DFT results

Hf3Rh2Al3 intermetallic (P-62m), neutral H at an interstitial site (H(i)), 24-atom cell, chemical potentials of the pure elements | HSE06 (remark: doubtful: it includes the strain energy of another functional's geometry) | formation energy: -0.02 eV
potassium sodium copper sulfide (KNaCuS2) (Cmc21) | HSE06 (remark: doubtful: it includes the strain energy of another functional's geometry) | formation energy from the elements: -0.74 eV/atom
MoSSe, P substituting for S in a sheet, 1 in 12 | PBEsol (remark: doubtful) | electron affinity: 5.69 eV
akimotoite (magnesium metasilicate), substitutional Ca on the Mg site (Ca(Mg)), 1 of 8 replaced | r2SCAN | length of lattice vector a: 4.763 angstrom | unit-cell parameter c: 13.74 angstrom | average nearest-neighbor distance at the 6-coordinate dopant site: 2.224 angstrom | per-atom volume change ΔV/V0: 2.678 %
CsAuTeSe2 (C2/c), neutral gold-on-tellurium antisite, 30-atom supercell, referenced to the pure elements | HSE06 (remark: doubtful: it includes the strain energy of another functional's geometry) | formation energy: 0.82 eV
monoclinic magnesium tungsten oxide, substitutional La on the W site (La(W)), 1 of 8 replaced | mBEEF | cell spin magnetic moment: 3 μB | largest atomic spin magnetic moment: 0.697 μB
GdSF (gadolinium fluorosulfide) (P4/nmm), substitutional Cl on the S site (Cl(S)), 1 of 8 replaced | HSE06 | theoretical widest DOS gap near the Fermi level EF: 1.804 eV | theoretical energy gap between occupied and unoccupied states: 0.000 eV; vs experiment: undoped GdSF (P4/nmm): band gap = 2.53 eV (optical absorption edge)
Pt4Cu (I4/m), (100) surface, 9.1 Å film | MS-B86bl | D(E) averaged from about 0.2 eV below to about 0.2 eV above EF: 1.481 states/eV per atom
wurtzite-stannite Cu2CdSiS4, substitutional Bi on the Cu site (Bi(Cu)), dopant: Bi, 12.5% | HSE03 | theoretical widest DOS gap near the Fermi level EF: 1.285 eV | theoretical energy gap between occupied and unoccupied states: 1.285 eV; vs experiment: undoped Cu2CdSiS4 (Pmn21): band gap = 2.52 eV (powder, UV/Vis/NIR diffuse reflectance)
cesium lanthanum copper selenide (CsLa2CuSe4) (Cmcm) | PBEsol0 | theoretical widest DOS gap near the Fermi level EF: 2.437 eV | theoretical energy gap between occupied and unoccupied states: 2.437 eV
YMnAu4 intermetallic, (110) thin film, ca. 8 Å thick | r2SCAN | E_vac − EF: 4.08 eV
tungsten molybdenum selenide (WMo3Se8) (Imm2), neutral Mo self-interstitial (Mo(i)), 24-atom supercell | HSE06 | theoretical widest DOS gap near the Fermi level EF: 0.488 eV | theoretical energy gap between occupied and unoccupied states: 0.000 eV
vanadium molybdenum platinum silicide (VMoPt4Si6) (Pm) | r2SCAN | length of lattice vector a: 5.466 angstrom | b-axis lattice constant: 3.480 angstrom | unit-cell parameter c: 9.141 angstrom
magnesium vanadium oxide (Mg4VO5) (I4/m) | PBEsol+SOC (remark: not the ground state) | magnetic moment: 0.30 Bohr magnetons per atom
Sc4AsTeSe3 (Cm) | r2SCAN | calculated density: 4.852 g/cm³ | mean nearest-neighbour distance: 2.666 angstrom | length of lattice vector a: 12.23 angstrom | b-axis lattice constant: 5.615 angstrom | unit-cell parameter c: 8.620 angstrom | lattice angle β of the conventional cell: 134.3 degrees
YbCu4In intermetallic (F-43m), neutral missing Yb atom (v(Yb)), 24-atom supercell | r2SCAN | mean radial shift ⟨Δr⟩ of the defect's first neighbours (negative if inward): -0.065 angstrom | maximum host-atom displacement: 0.290 angstrom
In5P2Sb3 (Immm), (010) surface, 8.7 Å film | r2SCAN+SOC | E_vac − EF: 4.63 eV
Ga3PAsSb (Pmn21), substitutional Pb on the Ga site (Pb(Ga)) (next to 1 As, 2 P and 1 Sb), 1 of 12 replaced | PET-MAD-S 1.6 (machine-learned potential) | ΔE_sub: 1.55 eV
zinc-blende ZnPo, neutral Zn self-interstitial (Zn(i)), 32-atom supercell | LDA | theoretical energy gap between occupied and unoccupied states: 0.000 eV
GeSi2 (P21/m), neutral missing Ge atom (v(Ge)) (next to 2 Ge and 2 Si), 48-atom supercell | HSE06 | theoretical energy gap between occupied and unoccupied states: 0.000 eV
InGaSb2 (P3m1) | PET-OMAD-S (machine-learned potential) | cell volume per atom: 31.5 Å^3/atom
Ca3PtAl3Sn2 intermetallic, (10-10) thin film, around 12 Å in thickness, indices relative to the ordered structure's axes | LDA | E_vac − EF: 3.50 eV
(0 1 0)-oriented Ni3AsS surface (Pmc21), t_film = 12.9 Å | MS-PBEl | E_vac − EF: 4.67 eV
cesium potassium aluminum telluride (CsKAl2Te4) (C2) | PET-OMAD-S (machine-learned potential) | compression modulus: 12 GPa